ordered Ta₀.₂₅Nb₀.₇₅S₂ (#12) / r²SCAN+D3(BJ) / lowest ω_opt(Γ) (< 0 if imaginary) 94.75 cm-1
L10 VIr (#123), under biaxial strain of +1% in the (100) plane / MACE-MPA-0 (machine-learned potential) / lowest ω_opt(Γ) (< 0 if imaginary) 90.66 cm-1
ordered Mg₀.₅Zn₀.₅S (#141) / r²SCAN / ρ 3.781 g cm⁻³ / mean nearest-neighbour distance 2.522 Å / a 5.144 Å / c-axis lattice parameter 10.21 Å / average distance from the Zn site to its 6 nearest neighbors 2.550 Å
TaPt₅ intermetallic (#65), pressurized to 8 GPa / GGA-PBEsol / average volume per atom 15 Å3/atom
Ta₃Pd intermetallic (#223) / HSE / Poisson's ratio (Hill) 0.305 / polycrystalline longitudinal elastic wave velocity v_l 4.759 km/s / isotropic aggregate V_S 2.521 km/s / Debye temperature derived from elastic moduli 324.9 K
MgLaYAl (F-43m) / r²SCAN / DOS near E_F (about ±0.2 eV) 0.599 states/eV per atom / mean magnitude of the group velocity on the Fermi surface 3.223 10⁵ m/s / isotropically averaged Drude plasma energy 2.504 eV / product of resistivity and electron mean free path, averaged over directions 26.03 10⁻¹⁶ Ω m²
Zr2NiAl8 (P4/mmm) / MACE-MPA-0 (machine-learned potential) (remark: without LO-TO splitting) / highest phonon wavenumber at q = 0 (without LO–TO splitting) 370 cm-1
sodium bismuth zirconium oxide (NaBiZr₂O₆) (#44) / GGA-PBEsol / calculated band gap 3.0 eV
MoSiC₂ (#160) / r²SCAN+SOC / average volume per atom 12 Å3/atom
Cs₂GeF₂Cl₄ (#139), pressurized to 2 GPa / PET-MAD-S 1.6+D3(BJ) (machine-learned potential) / average volume per atom 25 Å3/atom
Mn₂Fe₂Ni intermetallic (#107) / SevenNet-0 (machine-learned potential) (remark: without LO-TO splitting) / highest phonon wavenumber at q = 0 (without LO–TO splitting) 412 cm-1
AgAl₅ intermetallic (#1) / MACE-MPA-0 (machine-learned potential) / lowest ω_opt(Γ) (< 0 if imaginary) 64.77 cm-1
MgCd5ZnTe7 (R3m) / GGA-PBEsol / average electron effective mass 0.08 mₑ
ordered In₀.₂₅Al₀.₇₅P (#156) / PET-OMat-S (machine-learned potential) (remark: without LO-TO splitting) / highest phonon wavenumber at q = 0 (without LO–TO splitting) 448 cm-1
NbTi₃Sb₂P₂ (#156) / PET-OMat-S (machine-learned potential) / bulk modulus 118 GPa
ordered In₀.₂Ga₀.₈Sb (#44) / GAM / average volume per atom 33 Å3/atom
CsCl-type ScZn / DFT-LDA / bulk modulus 92 GPa
magnesium hafnium oxide (Mg₆HfO₈) (#225) / GGA-PBEsol / average electron effective mass 0.35 mₑ
Cu₂HgGeSe₂Te₂ (#42), under biaxial strain of +1.6% in the (010) plane / HSE / average volume per atom 27 Å3/atom
Hg5S4Te (I-4m2) / Stillinger-Weber (force field) / average volume per atom 27 Å3/atom
Y₃AuAg₂ intermetallic (#164) / r²SCAN / average volume per atom 24 Å3/atom
1T-HfSe₂ (#164), ε_[11-20] = -2.4%, uniaxial / PBE0 / calculated direct gap E_g,dir 2.711 eV; vs measured: unstrained HfSe2 (1T, P-3m1): smallest direct gap = 2.02 eV (reflectivity)
ordered HfPtZn₀.₂₅Hg₀.₇₅ (#2) / r²SCAN / DOS near E_F (about ±0.4 eV) 0.364 states/eV per atom / highest phonon frequency at q = 0 for the cell used in the calculation 196.8 cm-1
silver tin fluoride (Ag₃SnF₇) (#8), pressurized to 2 GPa / GGA-PBEsol (remark: doubtful) / static dielectric constant ε_0 12